* Bi₂SnTe₄ (space group R3̄m): r²SCAN+rVV10 (remark: without LO-TO splitting) top optical phonon 143 cm-1; vs observed: highest zone-centre phonon 131 cm⁻¹ (single crystal, Raman at 514 nm)
* NaBaLaCl₆ (space group P3): r²SCAN (remark: without LO-TO splitting) top optical phonon 229 cm-1
* NaBe₂F₅ (space group P321): r²SCAN+rVV10 (remark: without LO-TO splitting) top optical phonon 991 cm-1
* Ba2ZrTiO6 (space group Fm-3m): GGA-PBEsol (remark: without LO-TO splitting) top optical phonon 778 cm-1
* C₃N₄ (tricarbon tetranitride) (space group I4̄2m): r²SCAN (remark: without LO-TO splitting) top optical phonon 1244 cm-1
* NaAlSe₂ (space group I4̄2d): r²SCAN (remark: without LO-TO splitting) top optical phonon 381 cm-1
* TaO2(ClO2) (space group P2): r²SCAN+rVV10 (remark: without LO-TO splitting) top optical phonon 853 cm-1
* K4Po3 (space group R-3m): r²SCAN+rVV10 (remark: without LO-TO splitting) top optical phonon 123 cm-1
* NaTaO₃ (sodium metatantalate) (space group R3m): r²SCAN (remark: without LO-TO splitting) top optical phonon 603 cm-1
* LiCu₅Be(BF₄)F₁₂ (space group P1): PBEsol+U (remark: without LO-TO splitting) top optical phonon 1129 cm-1
* Te₃O₅F₂ (space group P2₁): r²SCAN+rVV10 (remark: without LO-TO splitting) top optical phonon 808 cm-1
* KGaO₂ (potassium metagallate) (space group Ima2): r²SCAN (remark: without LO-TO splitting) top optical phonon 823 cm-1